Calculations on Se2 Si1 in P2₁/c, No. 14 with rev-vdW-DF2 yield a cell volume per atom of 27.2 A^3/atom. In the lab, Se2 Si1 (Ibam) shows a volume of 28.25 Å³/atom (diffraction).
Calculations on intermetallic Mo₃Al₂ in P4/mbm, No. 127 with r2SCAN yield a DOS within ~0.2 eV of EF of 0.745 states/eV per atom.